{"compound": "Mg3RhCu2In3", "system": "(10-10) film, about 13 Å thick (on the ordered crystal's own axes)", "method": "HSE06", "E_vac − E_F [eV]": 4.05}
{"compound": "AlZr₄As", "space_group": "P4/mcc, tetragonal", "method": "PBEsol", "DOS within ~0.4 eV of E_F [states/eV per atom]": 0.655, "VRH shear modulus G [GPa]": 72.32, "Young's modulus (Voigt–Reuss–Hill average) [GPa]": 180.7, "C11 [GPa]": 186.3, "C12 [GPa]": 73.89, "C13 [GPa]": 91.51}
{"compound": "inverse Heusler CoMn₂Sb", "method": "PBEsol", "lattice constant a [Å]": 5.899, "theoretical density [g/cc]": 9.401, "mean nearest-neighbour (NN) spacing [Å]": 2.554, "minimum nearest-neighbour distance [Å]": 2.554, "experimental value": "a = 5.904 Å (polycrystal, powder XRD)"}
{"compound": "Zn₂Ni₅As", "space_group": "I4/mmm, tetragonal", "method": "r2SCAN+rVV10", "formation energy per atom [eV atom⁻¹]": -0.18}
{"compound": "AlGa₂InAs₄", "space_group": "Pmm2, orthorhombic", "method": "GW (G0W0@HSE06)", "theoretical maximum bandgap in the neighbourhood of the Fermi energy [eV]": 1.480, "theoretical HOMO-LUMO gap [eV]": 1.480}
{"compound": "In3AlN3P", "space_group": "Cm", "system": "(010) surface, 7.1 Å film", "method": "HSE06", "theoretical minimum vertical band gap [eV]": 1.255}
{"compound": "Bi₂Ni₃Te₂(001)", "space_group": "C2/m, monoclinic", "system": "11.5 Å film", "method": "r²SCAN", "DOS within ~0.2 eV of E_F [states/eV per atom]": 0.613}
{"compound": "Pd₇Pt₂", "space_group": "P-62m, hexagonal", "system": "neutral Pt-on-Pd antisite (11-fold site), 27-atom cell, Pd-rich", "method": "HSE06", "remark": "doubtful: it includes the strain energy of another functional's geometry", "defect formation enthalpy ΔH_f [eV]": -0.24}
{"compound": "Al₈Ca₃Ba", "space_group": "Cm, monoclinic", "method": "SG4", "DOS within ~0.4 eV of E_F [states/eV per atom]": 0.516}
{"compound": "AlTa₂(101)", "space_group": "I4/mcm, tetragonal", "system": "9.9 Å film", "method": "WC", "DOS within ~0.2 eV of E_F [states/eV per atom]": 0.850}
{"compound": "Bi₂Pd₃S₂", "space_group": "I2₁3, cubic", "system": "neutral S-on-Pd antisite, 28-atom cell, from the pure elements", "method": "PET-OMAD-S (machine-learned potential)", "defect formation enthalpy ΔH_f [eV]": 1.63}
{"compound": "AlBN2", "space_group": "P-4m2", "system": "(100) surface, 12.6 Å film", "method": "PBEsol", "VBM depth below vacuum [eV]": 5.63}
{"compound": "B8 MgTe", "system": "substitutional Ge on the Te site, 4.17% Ge", "method": "EV93", "theoretical maximum bandgap in the neighbourhood of the Fermi energy [eV]": 0.450, "theoretical HOMO-LUMO gap [eV]": 0.450, "experimental value": "undoped MgTe (phase not stated): band gap 3.49 eV"}
{"compound": "ScCeSb", "space_group": "I4/mmm, tetragonal", "method": "MACE-MPA-0 (machine-learned potential)", "mean atomic volume [Å³ per atom]": 27.5}
{"compound": "ZrSeTe", "space_group": "P63mc", "system": "sheet, 1 layer", "method": "r2SCAN+D3(BJ)", "remark": "doubtful: the gap is so narrow that the bands may be crossed or inverted", "theoretical minimum vertical band gap [eV]": 0.679}
{"compound": "NiTiHfSi₂", "space_group": "I-4m2, tetragonal", "system": "substitutional Nb on the Hf site, 1 in 5", "method": "r²SCAN", "energy of substitution [eV]": 0.84}
{"compound": "Fe₆UGe₆", "space_group": "P6/mmm, hexagonal", "system": "substitutional Si on the Ge site (site 3 of 3), 16.7% Si", "method": "r²SCAN", "DOS within ~0.4 eV of E_F [states/eV per atom]": 0.717, "spin polarisation near the Fermi level [%]": 0.86, "total magnetization of the cell [Bohr magnetons]": 15.73, "maximum site-projected spin moment [Bohr magnetons]": 2.516}
{"compound": "Hf3TiN", "space_group": "Amm2", "method": "r2SCAN+rVV10+SOC", "formation energy per atom [eV atom⁻¹]": -0.83}
{"compound": "W₂S₃Te", "space_group": "C2/m, monoclinic", "system": "atomically thin sheet, 4 layers", "method": "HISS", "EA [eV]": 3.39}
{"compound": "Ti₃Te₅", "space_group": "P-1, triclinic", "system": "neutral vacant Ti site (site 3 of 4), 32-atom cell, Te-rich", "method": "HSE06", "remark": "doubtful: it includes the strain energy of another functional's geometry", "defect formation enthalpy ΔH_f [eV]": 0.18}
{"compound": "Ca₃SiO₅", "space_group": "P6₃mc, hexagonal", "system": "neutral vacant Si site, 36-atom cell", "method": "HSE06", "mean outward NN displacement Δr around the defect [Å]": 0.421, "largest host-atom relaxation distance [Å]": 0.526}
{"compound": "Sc₂Ge₂Te₅(010)", "space_group": "Cm, monoclinic", "system": "8.8 Å film", "method": "PBEsol", "VBM depth below vacuum [eV]": 4.78}
{"compound": "LaYSc8Ni10", "space_group": "I4/mmm", "method": "r²SCAN", "formation energy per atom [eV atom⁻¹]": -0.43}
{"compound": "Cd₂Cs₂SPo₂(010)", "space_group": "C2/m, monoclinic", "system": "11.8 Å film", "method": "PBEsol", "E_surf [J/m^2]": 0.29}
{"compound": "CuSr₂P₂O₈(001)", "space_group": "C2/m, monoclinic", "system": "6.3 Å film", "method": "optB88-vdW", "remark": "not the ground state; doubtful: it includes the strain energy of another functional's geometry", "E_surf [J/m^2]": 0.57}
{"compound": "W₂ZnLa₂Ba₂O₁₂", "space_group": "R-3, rhombohedral", "method": "r²SCAN", "lattice constant a [Å]": 5.698, "lattice parameter c [Å]": 27.47}
{"compound": "GaZn₂PN₄(100)", "space_group": "I-4, tetragonal", "system": "6.7 Å film", "method": "HSE06", "remark": "doubtful: the cell's symmetry or starting geometry may have kept it from a lower structure", "theoretical E_gap [eV]": 1.21}
{"compound": "BiCu₂SbS₂F₄", "space_group": "Amm2, orthorhombic", "method": "PBEsol", "electron effective mass m* [m₀]": 0.43}
{"compound": "Ga₃In₃SeTe₅", "space_group": "Cm, monoclinic", "system": "atomically thin sheet, 1 layer", "method": "rVV10", "theoretical minimum vertical band gap [eV]": 1.199}
{"compound": "RhIrNb₂", "space_group": "P4/mmm, tetragonal", "system": "substitutional Hf on the Nb site, 1 in 16", "method": "BEEF-vdW", "DOS within ~0.4 eV of E_F [states/eV per atom]": 0.852}
{"compound": "InCdCsP₂(100)", "space_group": "C2/m, monoclinic", "system": "20.5 Å film", "method": "HSE06", "EA [eV]": 2.57}
{"compound": "Ca2NbN3", "space_group": "C2/c", "method": "PBEsol", "formation energy per atom [eV atom⁻¹]": -1.32}